DFT results

Crystal	Space group	Case	Method	Remark	Result	observed
bismuth oxyselenide	I4/mmm, No. 139	biaxially strained by +0.75% in the (001) plane	PBE	-	hole mass (harmonic mean over directions) 0.494 m_e	unstrained Bi2O2Se (I4/mmm): hole mass 2.41 m_e (single crystal, longitudinal, ARPES)
rock-salt CsF	Fm-3m	-	LDA	-	shear modulus (Hill average) 12.32 GPa; Young's modulus (Hill average) 33.01 GPa; elastic constant C11 69.20 GPa; elastic constant C12 16.92 GPa; elastic constant C44 7.05 GPa	shear modulus 9.61 GPa (NaCl structure, polycrystal, 298 K, Voigt-Reuss-Hill average of single-crystal constants, from single-crystal elastic constants), Young's modulus 25.41 GPa (NaCl structure, polycrystal, 298 K, Voigt-Reuss-Hill average of single-crystal constants, from single-crystal elastic constants), C11 44.06 GPa (NaCl structure, single crystal, 298 K, adiabatic, ultrasonic), C12 15.4 GPa (rocksalt), C44 7.75 GPa (300 K)
alpha-germanium telluride	R3m, No. 160	biaxially strained by -0.75% in the (0001) plane	PBEsol	-	transverse speed of sound in a polycrystal 2.334 km/s; elastic Debye temperature 259.0 K	unstrained GeTe (R3m): transverse speed of sound 1.74 km/s (polycrystal, 300 K, resonant ultrasound); unstrained GeTe (rhombohedral, R3m): Debye temperature 215.3 K (ceramic, 300 K, from elastic constants, derived from ultrasonic sound velocities)
TiCuIrAl	F-43m, No. 216	-	PET-OMAD-S (machine-learned potential)	-	shear modulus (Hill average) 46.58 GPa; Young's modulus (Hill average) 128.6 GPa; elastic constant C11 198.2 GPa; elastic constant C12 169.0 GPa; elastic constant C44 95.98 GPa; Poisson's ratio (Hill average) 0.380	-
pyrite-type platinum diantimonide	-	-	PBE	-	density of states within about 0.4 eV of the Fermi level 0.158 states/eV per atom	-
Li2CuSn	F-43m, No. 216	-	rVV10	-	volume 16 Å³ per atom	volume 15.49 Å³/atom (diffraction)
brucite MgH2O2	P-3m1, No. 164	-	GW (G₀W₀@PBE)	-	theoretical smallest direct gap 7.600 eV	-
NbGa3	I4/mmm, No. 139	biaxially strained by -1.5% in the (001) plane	r²SCAN	-	resistivity times mean free path, ρλ (along c) 38.19 10⁻¹⁶ Ω m²; energy relative to the unstrained cell 7.930 meV/atom; mean in-plane stress, positive in tension -5.622 GPa	-
NiAs-type zirconium monotelluride	-	-	vdW-DF-cx	doubtful	mean Fermi velocity 3.122 10⁵ m/s	-
cubic barium fluoride	Fm-3m, No. 225	external pressure of 4 GPa	GW (G₀W₀@LDA)	-	theoretical band gap 10.3 eV	BaF2 (Fm-3m) at ambient pressure: band gap 10.5 eV
InAlO3	R3m	-1.5% biaxial strain in the (0001) plane	GW (G₀W₀@PBEsol)	-	theoretical band gap 4.3 eV	-
NaNCO	R3m, No. 160	biaxially strained by -1% in the (0001) plane	PBEsol	-	volume 14 Å³ per atom	unstrained NaNCO (R3m): volume 13.93 Å³/atom (diffraction)
rock-salt tantalum carbide	-	uniaxially strained by +3.6% along [001]	MACE-MPA-0 (machine-learned potential)	-	energy relative to the unstrained cell 26.20 meV/atom; uniaxial stress, positive in tension 19.99 GPa	-
diyttrium carbide	R-3m, No. 166	-	PBEsol	-	volume 22 Å³ per atom	volume 22.71 Å³/atom (diffraction)
CaF2-type nickel disilicide	-	-	PBEsol	-	lattice constant a 5.389 Å; density 4.875 g/cm³; mean distance to the nearest neighbour 2.333 Å; shortest distance from Ni to its first shell of neighbours 2.333 Å; longest distance from Ni to its first shell of neighbours 2.333 Å	a = 5.395 Å (fluorite), density 4.8 g/cm³ (cubic, calculated from X-ray lattice constants)
HfNbB4	Pmmm, No. 47	-	LAK	-	theoretical band gap 0.0 eV	-